* MoSn3S8 in R-3m, +2.4% biaxial strain in the (0001) plane: r²SCAN lattice constant a 7.575 Å, c 17.50 Å, D_calc 4.058 g/cm3, mean distance to the closest neighbouring atom 2.506 Å, minimum first-shell distance around Sn 2.601 Å, longest Sn bond length in the first coordination shell 2.628 Å
* cubic VNi2Si in #225: AM05+SOC density of states within about 0.2 eV of the Fermi energy 0.849 states/eV per atom, ⟨v_F⟩ 2.812 10⁵ m/s
* AuCuO in Cmme: PBE+D4 (remark: doubtful: the gap is so narrow that the bands may be crossed or inverted) calculated min. direct gap 0.126 eV
* orthorhombic AuAg2Bi2 in #64, +1.2% biaxial strain in the (100) plane: GGA-PBEsol volume 22.7 Å3/atom
* Sn2GeSe6 in P-31m: r2SCAN+D3(BJ) min. optical phonon freq. at Γ (imag. as negative) 55.62 cm-1
* tetragonal CuMnSb in #119: WC density of states within about 0.4 eV of the Fermi energy 0.335 states/eV per atom, largest on-site spin moment 4.119 Bohr magnetons; vs experimental value: CuMnSb (F-43m): ordered moment 3.4 μB (for Mn, 10 K, time-of-flight neutron powder diffraction refinement)
* B3 TiC: PET-OMAD-S (machine-learned potential) volume 12.9 Å3/atom; vs experimental value: TiC (Fm-3m): volume 10.13 Å³/atom (diffraction)
* CrTiMoN3 in P3m1: LDA net magnetic moment μ 0.35 μB per atom
* tetragonal Sn2Cd3Se4Te in #107, on the lattice of Sn2Ge3Se4Te: LDA calculated energy band gap 0.00 eV
* HfSnSe4, sheet: GGA-PBEsol electron work function 5.80 eV
* Cu2SnPd in P-6m2: PET-OMat-S (machine-learned potential) single-crystal elastic constant C11 97.41 GPa, single-crystal elastic constant C12 128.1 GPa, single-crystal elastic constant C13 81.72 GPa, single-crystal elastic constant C33 148.1 GPa, single-crystal elastic constant C44 28.41 GPa
* 14H-SiC in P3m1: GFN1-xTB (tight binding) electron effective mass m* 0.62 m0; vs experimental value: SiC (phase not stated): electron mass 0.6 m_e
* In2PAs in R3m: r2SCAN+D4 calculated energy band gap 0.53 eV
* AsI3 in R-3, +2% uniaxial strain along [1-100]: r2SCAN+D3(BJ) E_strained − E_unstrained 0.924 meV atom⁻¹, uniaxial stress σ (positive in tension) 0.392 GPa
* monoclinic Na5AgF6 in #10, +0.8% uniaxial strain along [100]: GGA-PBE lattice constant a 5.884 Å, lattice constant b 3.337 Å, c 8.278 Å, D_calc 3.441 g/cm3, mean distance to the closest neighbouring atom 2.348 Å, minimum first-shell distance around Ag 2.443 Å
* tetragonal ZrTaCoSi2 in #119: PET-OMat-S (machine-learned potential) bulk modulus B 164 GPa